1. Ag2AsGaO4 [P-3m1], on the lattice of Ag2InGaO4: r2SCAN meta-GGA nearest-neighbor distance averaged over all atoms 2.076 Å, average distance from the As site to its 6 nearest neighbors 2.147 Å
2. BaIn₂Mg₂Na [P-3m1]: PET-OMat-S (machine-learned potential) elastic modulus C44 12.92 GPa, isotropic Poisson ratio (VRH) 0.277, longitudinal wave speed cL in a polycrystal 3.278 km s⁻¹, polycrystalline transverse sound velocity 1.821 km s⁻¹, θD from elastic constants 192.1 K
3. Ca₂SrZn₃ [P4/mmm]: DFT (PBEsol) atomic volume 25 Å³/atom
4. Ba2HfSe4 [I4/mmm]: DFT (PBEsol) (remark: without LO-TO splitting) highest Γ-point phonon frequency 244 1/cm
5. ordered Sn₀.₃Si₀.₇ [Imm2]: DFT (PBEsol) formation enthalpy 0.1 eV/atom
6. Mg₆O₈Ti [Fm-3m], uniaxially strained by +0.75% along [001]: DFT-LDA (remark: without LO-TO splitting) highest Γ-point phonon frequency 667 1/cm
7. S₃Sr [Aea2]: PET-OMat-S+D3(BJ) (machine-learned potential) (remark: without LO-TO splitting) highest Γ-point phonon frequency 465 1/cm
8. h-MgO [P6₃/mmc], biaxially strained by -0.75% in the (11-20) plane: DFT (PBEsol) atomic volume 11 Å³/atom; vs observed: unstrained MgO (Fm-3m): volume = 9.34 Å³/atom (296 K, diffraction)
9. AuNi₅Sn₆ [R-3]: SevenNet-l3i5 (machine-learned potential) (remark: without LO-TO splitting) highest Γ-point phonon frequency 238 1/cm
10. ordered Ga₀.₈Al₀.₂As₀.₄Sb₀.₆ [Imm2]: PET-OMat-S (machine-learned potential) (remark: without LO-TO splitting) highest Γ-point phonon frequency 325 1/cm
11. CsFH [C2/m]: r2SCAN meta-GGA atomic volume 24 Å³/atom
12. AlC₂Hf₄Se [P-6m2]: DFT (PBEsol) formation enthalpy -1.0 eV/atom
13. AsBaRu [P4/nmm], biaxially strained by +2% in the (001) plane: HSE06 hybrid DFT (remark: without LO-TO splitting) highest Γ-point phonon frequency 261 1/cm
14. ZrRuCoGa [F-43m]: r2SCAN-L atomic volume 15 Å³/atom
15. F₂FeO₂Sr₂ [I4/mmm], uniaxially strained by -1.2% along [110]: DFT (PBEsol) softest optical mode frequency at q = 0 (negative if unstable) 119.6 1/cm
16. AlAs₂Ga₂P [I-4m2], +3% axial strain along [100] at fixed cross-section: r2SCAN meta-GGA softest optical mode frequency at q = 0 (negative if unstable) 88.98 1/cm, orientationally averaged electronic relative permittivity εr,∞ 9.900, n_avg (long-wavelength limit, mean over directions) 3.147
17. BeN₂OSr₃ [P4/mmm]: PET-OMAD-S (machine-learned potential) atomic volume 17 Å³/atom
18. CrGa [P2₁3]: HSE06 hybrid DFT (remark: not the ground state; doubtful) theoretical Eg 0.0 eV
19. Co₃S₄Ta [P-43m]: PBEsol+DMFT (remark: not the ground state) largest long-lived d-shell local moment in the paramagnetic state 1.443 Bohr magnetons, maximum equal-time d-shell moment 1.828 Bohr magnetons
20. CdGa₂O₆Si [R3]: DFT (PBEsol) atomic volume 10 Å³/atom
21. BaP₄Pt₂ [Immm]: DFT (PBEsol) (remark: without LO-TO splitting) highest Γ-point phonon frequency 492 1/cm
22. NiPt₅ [P4/mmm]: EAM (force field) softest optical mode frequency at q = 0 (negative if unstable) 54.31 1/cm
23. Ti4Fe [I4/m]: rev-vdW-DF2 average DOS within approximately ±0.2 eV of the Fermi level 1.316 states/eV per atom
24. FLaO₃Se [P-1]: M08-SO theoretical direct band gap 8.199 eV
25. Ba2Bi2O2Te2S [C2/m]: SevenNet-0 (machine-learned potential) formation enthalpy -1.4 eV/atom
26. AgBrCaI₂ [C2]: DFT (PBEsol) polycrystalline transverse sound velocity 1.310 km s⁻¹, θD from elastic constants 138.0 K
27. Al₂CaRu [P4/mmm]: r2SCAN meta-GGA average DOS within approximately ±0.2 eV of the Fermi level 0.334 states/eV per atom, average band velocity magnitude at EF 4.938 10⁵ m/s, direction-averaged Drude plasma frequency 3.920 eV, basal-plane Drude plasma energy ħω_p 4.147 eV, c-axis Drude plasma frequency 3.419 eV, ρ × λ (directional average) 18.26 10⁻¹⁶ Ω m²
28. As₄BeCdSn₂ [I-42m]: DFT (PBEsol) atomic volume 25 Å³/atom
29. Ag₃Cu₂ [C2/m]: PET-OMAD-S (machine-learned potential) θD from elastic constants 235.1 K
30. Au2ZnGeS4 [I-42m]: r2SCAN meta-GGA (remark: without LO-TO splitting) highest Γ-point phonon frequency 356 1/cm
31. Mg4IrCu [I422], at 10 GPa: HISS average DOS within approximately ±0.2 eV of the Fermi level 0.117 states/eV per atom
32. In3AlSbAs3 [Amm2]: HSE12 atomic volume 28 Å³/atom